Formula & Symmetry & Method & Formation enthalpy [eV per atom] & lab value \\
\hline
L12 FePt$_3$ & - & DFT (PBE) & -0.21 & formation enthalpy -82.6 kJ/mol, or -0.214 eV per atom (give or take 0.024) \\
BIBO (BiB$_3$O$_6$) & - & r2SCAN meta-GGA & -2.29 & - \\
MgBe$_4$TeSe$_4$ & P2$_1$, no. 4 & HSEsol & -0.92 & - \\
MnSeO$_4$ & Cmcm, no. 63 & r2SCAN meta-GGA & -1.19 & - \\
Ni$_3$Pb$_2$As$_2$ & R-3m, no. 166 & r2SCAN meta-GGA & -0.06 & - \\
NaMnF$_4$ & P2$_1$/c, no. 14 & HSE06 hybrid DFT & -2.85 & - \\
Cs2Cr2Cl5F & Cc & r²SCAN+U+rVV10 & -1.97 & - \\
LiEuF3 & Pnma & r²SCAN+rVV10 & -3.75 & - \\
BaMnSn & P4/nmm, no. 129 & r²SCAN+rVV10 & -0.55 & - \\
K$_3$TiS$_4$ & Pmm2, no. 25 & r²SCAN+rVV10 & -1.46 & - \\
TiH$_3$ & P6$_3$/mmc, no. 194 & r2SCAN meta-GGA & -0.33 & - \\
MnFeGaO$_4$ & Imma, no. 74 & r²SCAN+U & -1.99 & - \\
KI & I4$_1$/amd, no. 141 & DFT (PBE) & -1.38 & KI (Fm-3m): formation enthalpy -330 kJ/mol (298 K, thermochemical table) \\
LuBiSe$_3$ & R3m, no. 160 & r²SCAN+rVV10 & -1.23 & - \\
monoclinic double perovskite Pb$_2$CoTeO$_6$ & P2$_1$/c, no. 14 & r²SCAN+U & -1.31 & - \\
Rb$_2$MnCl$_5$ & P4/nmm, no. 129 & r²SCAN+U+rVV10 & -1.80 & - \\
FePtSb & F-43m, no. 216 & r2SCAN meta-GGA & -0.23 & - \\
NbTe2Br2 & C2/m & r²SCAN+rVV10 & -0.68 & - \\
K$_3$Os$_2$O$_7$ & I4/mmm, no. 139 & r2SCAN meta-GGA & -1.50 & - \\
NaPt$_2$Se$_3$ & P-3m1, no. 164 & r2SCAN meta-GGA & -0.68 & - \\
PaHfRu$_2$ & Fm-3m, no. 225 & r2SCAN meta-GGA & -0.45 & - \\
KBaTaSe4 & P21/m & DFT (PBE) & -1.33 & - \\
Mn4FeIr & Cmmm & r2SCAN meta-GGA & -0.19 & - \\
RbMnFeF6 & Imma & DFT (PBE) & -2.44 & - \\